DFT results

When a sheet of BiSbTe3 (+4% uniaxial strain along a shortest lattice vector) is calculated with PBEsol, the a-axis lattice constant is 4.451 Å, the cell length b is 7.346 Å, the average nearest-neighbor distance is 3.016 Å, the z$_{max}$ − z$_{min}$ of the atomic positions is 7.323 Å, the minimum first-shell distance around Te is 2.922 Å and the maximum distance from Te to its first-shell neighbors is 3.210 Å.
We ran PBEsol on tetragonal Ba$_3$Sc$_2$Cr$_2$As$_2$O$_5$ (I4/mmm) and found that its a-axis lattice constant is 4.112 Å, its c is 28.48 Å, its calculated density is 5.764 g/cc and its average nearest-neighbor distance is 2.314 Å.
We ran r²SCAN+D3(BJ) on rhombohedral In$_2$Ga$_2$S$_3$Se (R3m) and found that its a-axis lattice constant is 3.772 Å, its c is 48.07 Å, its calculated density is 4.576 g/cc and its average nearest-neighbor distance is 2.457 Å.
We ran r²SCAN+D3(BJ) on 3R-TaSe$_2$ (pressurized to 6 GPa) and found that its a-axis lattice constant is 3.382 Å, its c is 18.15 Å, its calculated density is 9.394 g/cc, its average nearest-neighbor distance is 2.563 Å, its minimum first-shell distance around Ta is 2.561 Å and its maximum distance from Ta to its first-shell neighbors is 2.567 Å. As measured, TaSe2 (3R, R3m) at ambient pressure has a = 3.428 Å and a density of 8.6 g/cm³.
When monoclinic HgN$_3$ (P2$_1$/c) (pressurized to 0.5 GPa) is calculated with HSE06+D3, the a-axis lattice constant is 3.685 Å, the cell length b is 12.49 Å, the c is 6.245 Å, the calculated density is 5.994 g/cc, the average nearest-neighbor distance is 1.416 Å and the minimum first-shell distance around Hg is 2.171 Å. When HgN3 (P21/c) is measured, a = 3.579 Å (diffraction, on the paper's own axes).
When MnCdAl2 (I4/mmm) is calculated with PBEsol, the a-axis lattice constant is 3.913 Å, the c is 8.010 Å, the calculated density is 5.992 g/cc and the average nearest-neighbor distance is 2.767 Å.
We ran r2SCAN on trigonal Pd$_4$CuIn$_5$ (P3m1) and found that its a-axis lattice constant is 3.228 Å, its c is 20.72 Å, its calculated density is 9.443 g/cc, its average nearest-neighbor distance is 2.719 Å, its minimum first-shell distance around In is 2.698 Å and its maximum distance from In to its first-shell neighbors is 2.782 Å.
When CuAu5 (C2/m) is calculated with r2SCAN, the a-axis lattice constant is 9.710 Å, the cell length b is 2.934 Å, the c is 7.610 Å, the calculated density is 17.42 g/cc, the average nearest-neighbor distance is 2.734 Å and the interaxial angle β in the conventional cell is 112.8 deg.
We ran PBEsol on orthorhombic Mn$_3$Al$_5$ (Cmmm) ((001)-plane biaxial strain: +0.75%) and found that its a-axis lattice constant is 7.588 Å, its cell length b is 7.630 Å, its c is 3.742 Å, its calculated density is 4.595 g/cc, its average nearest-neighbor distance is 2.595 Å and its minimum first-shell distance around Mn is 2.547 Å.
When Ti5In2 (C2/m) (-3% uniaxial strain along [001]) is calculated with r2SCAN, the a-axis lattice constant is 9.829 Å, the cell length b is 3.988 Å, the c is 6.480 Å, the calculated density is 6.160 g/cc, the average nearest-neighbor distance is 2.832 Å and the minimum first-shell distance around Ti is 2.811 Å.
When monoclinic Zr$_2$W$_2$N$_3$ (C2/m) (-1.6% strain applied along the [100] axis) is calculated with r2SCAN, the a-axis lattice constant is 10.63 Å, the cell length b is 3.101 Å, the c is 5.494 Å, the calculated density is 11.42 g/cc, the average nearest-neighbor distance is 2.173 Å and the minimum first-shell distance around W is 2.129 Å.
We ran HSE06 on HgZnO2 (R-3m) and found that its a-axis lattice constant is 3.240 Å, its c is 18.04 Å, its calculated density is 9.050 g/cc, its average nearest-neighbor distance is 2.010 Å, its minimum first-shell distance around Hg is 1.967 Å and its maximum distance from Hg to its first-shell neighbors is 1.967 Å.
We ran r2SCAN on trigonal Hf$_6$InGaN (P3m1) and found that its a-axis lattice constant is 6.210 Å, its c is 5.080 Å, its calculated density is 12.43 g/cc and its average nearest-neighbor distance is 2.418 Å.
We ran HSE06+D3 on monoclinic C$_6$Cl$_2$N$_2$S$_4$ (P2$_1$/c) ((001)-plane biaxial strain: +2.4%) and found that its a-axis lattice constant is 4.080 Å, its cell length b is 8.323 Å, its c is 15.34 Å, its calculated density is 1.915 g/cc, its average nearest-neighbor distance is 1.480 Å and its minimum first-shell distance around Cl is 1.703 Å. Measurements on C6Cl2N2S4 (P21/c) find a = 3.85, b = 7.958, c = 15.528 Å (293 K, X-ray diffraction, on the paper's own axes).
When monoclinic Cd$_3$Sn$_2$Se$_2$Te$_3$ (C2/m) ((001)-plane biaxial strain: -0.75%) is calculated with r2SCAN, the a-axis lattice constant is 14.08 Å, the cell length b is 4.294 Å, the c is 10.60 Å, the calculated density is 6.692 g/cc, the average nearest-neighbor distance is 2.873 Å and the minimum first-shell distance around Cd is 2.844 Å.
When rhombohedral LiTiPb$_2$O$_6$ (R3) is calculated with r2SCAN, the a-axis lattice constant is 5.451 Å, the c is 14.69 Å, the calculated density is 7.448 g/cc, the average nearest-neighbor distance is 2.022 Å, the minimum first-shell distance around Pb is 2.141 Å and the maximum distance from Pb to its first-shell neighbors is 2.355 Å.
We ran HSE06 on tetragonal Rb$_2$LaReN$_4$ (I-4) (pressurized to 0.5 GPa) and found that its a-axis lattice constant is 6.281 Å, its c is 8.736 Å, its calculated density is 5.320 g/cc, its average nearest-neighbor distance is 2.186 Å and its relative change in volume ΔV/V$_0$ is -1.352 %.
We ran PBEsol on rhombohedral HgZnSSe (R3m) ((0001)-plane biaxial strain: +1.5%) and found that its a-axis lattice constant is 4.093 Å, its c is 20.05 Å, its calculated density is 6.455 g/cc, its average nearest-neighbor distance is 2.457 Å, its minimum first-shell distance around Hg is 2.517 Å and its maximum distance from Hg to its first-shell neighbors is 2.617 Å.
When Ba2IrCuAl4 (Amm2) (+1.2% biaxial strain in the (100) plane) is calculated with r2SCAN, the a-axis lattice constant is 7.248 Å, the cell length b is 4.286 Å, the c is 12.49 Å, the calculated density is 5.463 g/cc, the average nearest-neighbor distance is 2.708 Å and the minimum first-shell distance around Ir is 2.532 Å.
We ran r2SCAN on tetragonal Mg$_3$Ag$_2$P$_2$S (P4/mmm) and found that its a-axis lattice constant is 3.883 Å, its c is 9.516 Å, its calculated density is 4.429 g/cc and its average nearest-neighbor distance is 2.636 Å.
We ran rev-vdW-DF2 on MnGeSe4 (P2/m) (spins ferromagnetic) and found that its a-axis lattice constant is 6.173 Å, its cell length b is 3.521 Å, its c is 6.338 Å, its calculated density is 5.666 g/cc, its average nearest-neighbor distance is 2.480 Å and its interaxial angle β in the conventional cell is 109.4 deg.
When cubic SiC$_2$N$_4$ (Pn-3m) is calculated with HSE06, the a-axis lattice constant is 6.635 Å, the calculated density is 1.229 g/cc, the average nearest-neighbor distance is 1.267 Å, the minimum first-shell distance around C is 1.199 Å and the maximum distance from C to its first-shell neighbors is 1.199 Å.
When alpha-UCdO$_4$ is calculated with r2SCAN, the a-axis lattice constant is 3.851 Å, the c is 17.64 Å, the calculated density is 9.117 g/cc and the average nearest-neighbor distance is 2.158 Å. In the lab, it shows a = 3.864, c = 17.46 Å (α, powder diffraction).
When RbFeO6I (P312) is calculated with HSE06 (remark: doubtful: two programs disagree under PBEsol), the a-axis lattice constant is 5.005 Å.
When rhombohedral Sn$_2$Si$_5$C$_4$Ge$_3$ (R3m) (pressurized to 1 GPa) is calculated with r2SCAN, the a-axis lattice constant is 3.194 Å, the c is 78.45 Å, the calculated density is 4.628 g/cc and the average nearest-neighbor distance is 2.097 Å.
We ran PBEsol on rhombohedral Ir$_2$Co$_5$ (R-3m) and found that its a-axis lattice constant is 2.587 Å, its c is 42.67 Å, its calculated density is 13.68 g/cc, its average nearest-neighbor distance is 2.472 Å, its minimum first-shell distance around Co is 2.414 Å and its maximum distance from Co to its first-shell neighbors is 2.596 Å.
When monoclinic ordered Sb$_2$S$_{0.5}$Se$_{2.5}$ (C2/m) ((001)-plane biaxial strain: -3.6%) is calculated with r2SCAN, the a-axis lattice constant is 17.73 Å, the cell length b is 3.904 Å, the c is 8.231 Å, the calculated density is 5.444 g/cc, the average nearest-neighbor distance is 2.668 Å and the minimum first-shell distance around Se is 2.576 Å.
When Mo2Pt3 (P3m1) (at 12 GPa) is calculated with PBEsol, the a-axis lattice constant is 2.737 Å, the c is 22.39 Å, the calculated density is 17.77 g/cc, the average nearest-neighbor distance is 2.680 Å and the ⟨d$_{NN}$⟩ (Pt site, 12-fold coordination) is 2.743 Å.
We ran r2SCAN on tetragonal Cs$_2$MoF$_5$ (P4/mmm) and found that its a-axis lattice constant is 6.638 Å, its c is 4.151 Å, its calculated density is 4.147 g/cc and its average nearest-neighbor distance is 2.325 Å.
When dimorphite (As$_4$S$_3$) ((001)-plane biaxial strain: +1%) is calculated with HSE06+D3, the a-axis lattice constant is 9.446 Å, the cell length b is 8.237 Å, the c is 10.47 Å, the calculated density is 3.228 g/cc, the average nearest-neighbor distance is 2.213 Å and the minimum first-shell distance around S is 2.208 Å. When As4S3 (Pnma) is measured, a = 9.12, b = 7.99, c = 10.1 Å (diffraction, on the paper's own axes). When unstrained As4S3 (dimorphite (II), Pnma) is measured, the density is 3.6 g/cm³ (synthetic).
When Hf2Ge (I4/mcm) (-1.5% uniaxial strain along [110]) is calculated with r2SCAN, the a-axis lattice constant is 6.561 Å, the c is 5.311 Å, the calculated density is 12.48 g/cc, the average nearest-neighbor distance is 2.760 Å, the minimum first-shell distance around Ge is 2.655 Å and the maximum distance from Ge to its first-shell neighbors is 2.826 Å. In experiments on unstrained Hf2Ge (I4/mcm), a = 6.596, c = 5.291 Å (polycrystal, X-ray powder diffraction).
We ran PBEsol on orthorhombic Rh$_2$Ni$_3$ (Immm) ((001)-plane biaxial strain: -0.75%) and found that its a-axis lattice constant is 2.582 Å, its cell length b is 3.484 Å, its c is 12.91 Å, its calculated density is 10.92 g/cc, its average nearest-neighbor distance is 2.515 Å and its minimum first-shell distance around Ni is 2.494 Å.